LDA (VWN) predicts that tetragonal Al1 P2 Sb1 (P-4m2) has a computed VBM–CBM gap of 0.00 eV.
GW (G₀W₀@PBE) predicts that hexagonal ordered W0.5Mo0.5S2 (P-6m2) (at p = 0.5 GPa) has a computed VBM–CBM gap of 1.16 eV. In experiments on W0.5Mo0.5S2 (alloy, P63/mmc) at ambient pressure, the band gap is 1.4 eV (photoluminescence at ambient conditions).
GFN1-xTB (tight binding) gives Ge7Si (R3) a computed VBM–CBM gap of 0.00 eV.
r²SCAN predicts that fluorite-type PtSn2 (Fm-3m) ((001)-plane biaxial strain: -2.4%, cell clamped out of plane) has a computed VBM–CBM gap of 0.00 eV.